Calculated properties

GeSi2S6 (C2/c) was studied in r²SCAN+rVV10, where its cell volume per atom equals 22 Å^3/atom.
Within r²SCAN, V2WMo intermetallic (Fm-3m) is found to have a cell volume per atom of 14 Å^3/atom.
Within r²SCAN, the platinum germanide Pt5Ge2 (P4/mmm) is found to have a cell volume per atom of 16 Å^3/atom.
MgAuZn intermetallic (Pnma) was studied in r²SCAN+rVV10, where its cell volume per atom equals 17 Å^3/atom.
Within r²SCAN, Ag2HgSnSeS3 (Cm) is found to have a cell volume per atom of 25 Å^3/atom.
Within r²SCAN, the magnesium zinc telluride Mg3ZnTe4 (P-43m) is found to have a cell volume per atom of 32 Å^3/atom.
Experiment gives CaO (Fm-3m) a volume of 13.91 Å³/atom (diffraction). Within HSE06, calcium oxide (CaO) (F-43m) is found to have a cell volume per atom of 18 Å^3/atom.
Cu2MgGeSe4 (I-42m) was studied in r²SCAN, where its cell volume per atom equals 23 Å^3/atom.